sodium lithium manganese sulfide NaLiMnS$_2$ in P3m1 by r2SCAN → total magnetic moment per atom 0.00 Bohr magnetons per atom
Mn2Ta3SiC in Fd-3m by r2SCAN (remark: the magnetic order is undecided) → largest atomic magnetic moment 2.18 μB, net magnetization 0.35 T, magnitude of the spin polarization at the Fermi level 58 %
BFS in P3m1 by rev-vdW-DF2 → calculated density 2.49 g/cm³, energy relative to competing phases -14 meV atom⁻¹
BrNTh in P4/nmm by HSE06 → calculated smallest direct gap 3.79 eV
potassium iron telluride KFe$_2$Te$_2$ in Cmmm by r2SCAN (remark: the magnetic order is undecided) → largest atomic magnetic moment 3.08 μB, net magnetization 0.00 T
calcium palladium silver germanide Ca$_2$Pd$_5$AgGe in Cm by a learned potential, on a structure that the potential relaxed and DFT didn't → MLIP-relaxed volume (no DFT relaxation) 17.99 Å^3/atom, E$_f$ (MLIP energy and geometry, not DFT-relaxed) -0.611 eV/atom, machine-learned force field energy above the hull of competing phases (MLFF-optimised geometry, not optimised by DFT) 25 meV atom⁻¹
Ni-Au-Ga compound Ni$_2$Au$_7$Ga$_3$ in P4/mmm by r2SCAN → V/N 15.5 Å^3/atom
cobalt manganese palladium fluoride CoMnPdF$_6$ in P312, double counting: following, kelvin: 600 by PBEsol+DMFT at 600 K, paramagnetic → PM-state E$_{gap}$ (DMFT) 4.7 eV, DMFT long-time local moment along one axis in the paramagnetic state, maximum over sites 4.9 μB, maximum instantaneous local moment along a single axis (DMFT) 4.91 μB
cesium rhodium phosphide CsRhP in P4/nmm, spin-unpolarized by r²SCAN+rVV10 → V/N 31.3 Å^3/atom
RbLiMnO2 in P3m1 by r2SCAN → largest atomic magnetic moment 3.82 μB, net magnetization 0.00 T, energy of the lowest non-ferromagnetic order relative to the ferromagnetic state -108.6 meV per magnetic atom
RbAs in P21/c by r²SCAN+rVV10 → formation enthalpy -0.58 eV/atom
uranium nitride UN in R$\bar{3}$m by r2SCAN → formation enthalpy -1.52 eV/atom; vs experiment: UN (Fm-3m): formation enthalpy = -290.8 kJ/mol (298.15 K, National Bureau of Standards selected thermochemical value)
lutetium bismuth oxide LuBiO$_4$ in I4$_1$/a by HSE06+D3 → V/N 12.4 Å^3/atom
Sc-Mg-Pt compound ScMgPt in Pnma by r2SCAN → V/N 18.9 Å^3/atom
Cl$_6$Cs$_2$Se in P4$_2$/m by r²SCAN+rVV10 → calculated density 2.81 g/cm³, atomization energy per atom 2.69 eV/atom
Zr4N3 in R-3m by r2SCAN → formation enthalpy -1.70 eV/atom